First-principles data

r2SCAN+rVV10 predicts that C4H8N2S2 (C2/c) (P = 6 GPa) has a cell volume per atom of 7.6 Å3/atom. In the lab, C4H8N2S2 (C2/c) at ambient pressure shows a volume of 9.57 Å³/atom (273 K, diffraction).

PET-OMat-S (machine-learned potential) predicts that Li2MgSiS4 (Ama2) has an incompressibility of 28 GPa.

GFN1-xTB (tight binding) gives 4H-Ge (P63/mmc) (+3% shear strain between [11-20] and [1-100]) an elastic strain energy of 2.263 meV per atom and a shearing stress (τ) of 0.982 GPa.

HISS gives Sn4AgAuPdCo (Cm) a density of states within about 0.2 eV of the Fermi energy of 0.334 states/eV per atom.

DFT (r2SCAN) gives GaInB2As4 (P1) (ε_biax = +1.5% in the (001) plane, all other strains zero) a calculated lowest direct bandgap of 0.319 eV.

MACE-MPA-0 (machine-learned potential) gives Cu3Ag2Ru (P3m1) (ε_biax = +2.4% in the (0001) plane, all other strains zero) an elastic strain energy of 15.09 meV per atom and a mean in-plane stress σ∥ (positive = tensile) of 6.439 GPa.

DFT (LDA) gives ZnCN2 (I-42d) a ΔHf of -0.27 eV per atom.

DFT (r2SCAN) predicts that PdPtSi2 (P21/m) ((100) plane strained biaxially by -1%) has a longest Pd–neighbour distance in the first coordination sphere of 2.898 Å and a lattice strain Δd/d0 of the (100) planes of 0.938 %.

optB88-vdW predicts that D022 Al3V has a calculated Eg of 0.00 eV.

hybrid DFT (HSE06) predicts that VNbCu2O6 (R3) (uniaxial ε_[0001] = -4.5%, ε⊥ = 0) has a calculated lowest direct bandgap of 1.879 eV, an elastic strain energy of 10.81 meV per atom and a tension-positive uniaxial stress of -6.774 GPa.

DFT (r2SCAN) gives VPt3Zn2 (P4/mmm) (-0.8% biaxial strain in the (001) plane) a lattice strain Δd/d0 of the (001) planes of 0.901 %.

DFT (PBEsol) gives Hg3SeTe2 (Cc) a cell volume per atom of 32.6 Å3/atom.